compound; symmetry; system; measured; method; remark; result
PtAg; -; slab model of the (10-11) surface, ~9 Å slab cut parallel to the {20-21} planes of the hexagonal parent structure; -; DFT-HSE06; -; work function 4.50 eV
GaAlPSb; Cm, No. 8; (010) slab, 6.1 Å thick film; -; DFT-HSE06; -; calculated band gap 1.15 eV
InSbO3; R-3; sheet, 1 layer; -; PBEsol+D3; -; calculated smallest direct gap 3.458 eV
MgInAl; P4/nmm, No. 129; -; -; mBEEF; doubtful; density of states within about 0.4 eV of the Fermi level 0.450 states/eV per atom
ZrPt4Hg3Au; Fmm2, No. 42; -; -; MACE-MPA-0 (machine-learned potential); doubtful: it relaxed to a cell whose proportions differ from the given one's by over 8%; "transverse speed of sound in a polycrystal 1.185 km/s; elastic Debye temperature 152.7 K"
LiCu2TaSe3S; Cm, No. 8; -; -; evGW@r2SCAN; -; calculated band gap 3.01 eV
SrTiN2; P4/nmm, No. 129; (100) slab, 9.6 Å thick film; bulk SrTiN2 (P4/nmm): band gap 1.63 eV (polycrystal, optical absorption edge); DFT-HSE06; -; calculated band gap 2.56 eV
copper(I) tetracyanoborate; P-43m, No. 215; Pb_Cu, on 1 of 4 sublattice sites; -; optB88-vdW; -; "net spin moment of the cell 0.999 μB; largest spin moment on one atom 0.232 μB"